First-principles data

According to HISS, Hf3Zr2VN6 (P3m1) (+2% biaxial strain in the (0001) plane) has a density of states within about 0.4 eV of the Fermi level of 0.256 states/eV per atom, an energy relative to the unstrained cell of 17.72 meV/atom and a mean in-plane stress, positive in tension of 12.08 GPa.

At the HSE06 level, BaCrF6 (R-3m) (spins alternating (10-10) planes) shows a calculated band gap of 3.16 eV.

According to PBEsol, rhombohedral AlCo6 (R-3, no. 148) has a magnetic moment of 1.30 μB per atom.

According to HSE06, monoclinic MgO12V5 (C2, no. 5) (uniaxial strain ∥ [100]: +2%, transverse dimensions constant) has a calculated band gap of 1.32 eV.

At the r2SCAN level, α-NbO2 (I41/a, no. 88) shows an elastic constant C33 of 393.5 GPa, an elastic constant C44 of 91.98 GPa, a Poisson's ratio (Hill average) of 0.330, a longitudinal speed of sound in a polycrystal of 7.822 km/s, a transverse speed of sound in a polycrystal of 3.943 km/s and an elastic Debye temperature of 578.9 K. Experiment gives NbO2 (I41/a) a C33 of 388 GPa (low-temperature phase (distorted rutile), at low temperature), a C44 of 94 GPa (low-temperature phase (distorted rutile), at low temperature), a Poisson's ratio of 0.318 (tetragonal, 298 K, Hill average from single-crystal constants, ultrasonic pulse), a longitudinal speed of sound of 7.832 km/s (tetragonal, 296 K, Hill average from single-crystal constants, ultrasonic pulse), a transverse speed of sound of 4.041 km/s (tetragonal, 296 K, Hill average from single-crystal constants, ultrasonic pulse) and a Debye temperature of 596 K (low-temperature phase (distorted rutile), from elastic constants).

At the LAK level, cubic Ba2FeO6Pb (Fm-3m, no. 225) (remark: not the ground state) shows a magnetic moment of 0.40 μB per atom.

According to PET-OMat-S (machine-learned potential), hexagonal AsBa2BiLi2 (P-6m2, no. 187) has a shear modulus (Hill average) of 22.20 GPa, a Young's modulus (Hill average) of 53.28 GPa, an elastic constant C11 of 63.10 GPa, an elastic constant C12 of 14.91 GPa, an elastic constant C13 of 17.22 GPa and an elastic constant C33 of 44.29 GPa.

At the r2SCAN level, tetragonal Cu2HgSe4Si (I-42m, no. 121) shows a lattice constant a of 5.754 Å, a lattice constant c of 10.88 Å, a density of 6.192 g/cm³ and a mean distance to the nearest neighbour of 2.381 Å. When Cu2HgSe4Si (wurtz-stannite, Pmn21) is measured, the density is 6.248 g/cm³ (300 K, X-ray).

According to PBEsol+DMFT, Na2PdSe2 (Cmc21) has a largest lasting moment of a d shell in the paramagnet of 0.018 μB and a largest instantaneous moment of a d shell of 0.768 μB.

At the SevenNet-l3i5 (machine-learned potential) level, cubic double perovskite Ba2MgO6W shows a shear modulus (Hill average) of 66.34 GPa, a Young's modulus (Hill average) of 167.8 GPa, an elastic constant C11 of 181.4 GPa, an elastic constant C12 of 87.56 GPa, an elastic constant C44 of 83.67 GPa and a Poisson's ratio (Hill average) of 0.265.

At the HSE06 level, orthorhombic GeO8Sn3 (Immm, no. 71) (biaxial ε_∥ = -0.8%, (001) plane) shows a lattice constant a of 6.174 Å, a lattice constant b of 6.554 Å, a lattice constant c of 6.642 Å, a density of 6.880 g/cm³, a mean distance to the nearest neighbour of 1.948 Å and a shortest distance from O to its first shell of neighbours of 1.902 Å.

At the HSE06 level, tetragonal GaIrNiPt (P4/nmm, no. 129) (remark: doubtful; without LO-TO splitting) shows a highest zone-center phonon of 256 cm⁻¹.

According to DD-RSH-CAM, triclinic C16H15 (P-1, no. 2) (at 2 GPa) has a calculated smallest direct gap of 2.373 eV.

At the sX-LDA level, hexagonal diamond Si (P63/mmc) (+1.5% shear strain between [11-20] and [0001]) shows a calculated band gap of 0.64 eV. In the lab, unstrained Si (4-layer polytype, P63/mmc) shows a band gap of 1.2 eV (optical transmission).

According to mBEEF, trigonal Nb2S2Se4V (P3m1, no. 156) has a density of states within about 0.2 eV of the Fermi level of 0.649 states/eV per atom, a spin polarisation near the Fermi level of 11.87 % and a largest spin moment on one atom of 1.354 μB.

At the rVV10 level, triclinic C6H16Al2Cl4N2 (P-1, no. 2) (uniaxially strained by -1% along [010]) shows an energy relative to the unstrained cell of 0.134 meV/atom and a uniaxial stress, positive in tension of -0.159 GPa.

According to PBEsol, Co3Ni (I4/mmm) (at 2 GPa) (remark: doubtful) has a density of states within about 0.2 eV of the Fermi level of 0.991 states/eV per atom.

At the rVV10 level, triclinic C20H13Br2N (P-1, no. 2) shows a shear modulus (Hill average) of 2.72 GPa, a Young's modulus (Hill average) of 7.49 GPa and a Poisson's ratio (Hill average) of 0.377.

At the r2SCAN level, orthorhombic Al4Ir3Pt9 (Amm2, no. 38) shows a volume of 14.6 Å³ per atom.

At the PET-OMat-S (machine-learned potential) level, cubic Cu3V (Fm-3m, no. 225) shows a shear modulus (Hill average) of 51.27 GPa, a Young's modulus (Hill average) of 138.8 GPa, an elastic constant C11 of 275.8 GPa, an elastic constant C12 of 48.45 GPa, an elastic constant C13 of 148.6 GPa and an elastic constant C33 of 176.5 GPa.

At the rev-vdW-DF2 level, Ni2CuAl4 (C2/m) (remark: doubtful: it includes the strain energy of another functional's geometry) shows a formation energy of -0.29 eV per atom.

At the PBEsol+DMFT level, orthorhombic Fe3Ti13 (Amm2, no. 38) shows a largest instantaneous moment of a d shell of 1.740 μB.

At the r2SCAN+SOC level, tetragonal CoMnSe2 (P-4m2, no. 115) shows a magnetic moment of 1.44 μB per atom.

According to HSE06, monoclinic Pb3SSn3Te5 (Cm, no. 8) has a calculated band gap of 0.58 eV.